Computed values

According to SevenNet-l3i5+D3(BJ) (machine-learned potential), rhombohedral AlInCdO4 in R3m, rhombohedral has a mean atomic volume of 12.5 Å^3/atom.

At the DFT (PBE) level, α-Hf shows a mean atomic volume of 22.6 Å^3/atom. As measured, it has a volume of 22.35 Å³/atom (diffraction).

At the DFT (PBEsol) level, α-Ge shows a mean atomic volume of 23.2 Å^3/atom. In the lab, it shows a volume of 22.64 Å³/atom (298 K, diffraction).

According to DFT (PBEsol), rock salt SnTe in Fm-3m, cubic has a mean atomic volume of 30.9 Å^3/atom. In the lab, it shows a volume of 31.45 Å³/atom (diffraction).

At the PET-OMat-S (machine-learned potential) level, rhombohedral FeBiO3 in R3c, rhombohedral (remark: not the ground state) shows a mean atomic volume of 12.9 Å^3/atom. In experiments on FeBiO3 (R3c), the volume is 12.47 Å³/atom (295 K, diffraction).

At the DFT-LDA level, rhombohedral CdCl2 in R-3m, rhombohedral shows a mean atomic volume of 22.8 Å^3/atom. Experimentally, it has a volume of 24.94 Å³/atom (diffraction).

At the r2SCAN meta-GGA level, rhombohedral ordered Ge0.25Si0.75 in R-3, rhombohedral shows a mean atomic volume of 18.8 Å^3/atom.

At the DFT (PBE) level, In4ScAlN6 in Cm shows a mean atomic volume of 14.8 Å^3/atom.